We ran r2SCAN+rVV10 on 2H-WTe2 in P63/mmc and found that its lattice constant a is 3.539 Å and its lattice constant c is 14.20 Å. We ran M08-SO on Nb substituting for Zn in wurtzite ZnTe in P63mc (1 in 18) (remark: doubtful) and found that its calculated widest gap near the Fermi level is 2.724 eV and its calculated gap between filled and empty levels is 2.724 eV. Experiment gives ZnTe (P63mc) a band gap of 2.3 eV (nanostructure, micro-photoluminescence of single nanowires at room temperature). When Mn$_{2}$Hf$_{2}$ZrS$_{8}$ in C2 is calculated with r²SCAN, the net moment is 0.77 μB per atom. We ran GGA-PBEsol on the (10$\bar{1}$0) facet of WNi$_{3}$ in P6$_{3}$/mmc (8.7 Å slab) and found that its density of states within about 0.2 eV of the Fermi level is 0.784 states/eV per atom.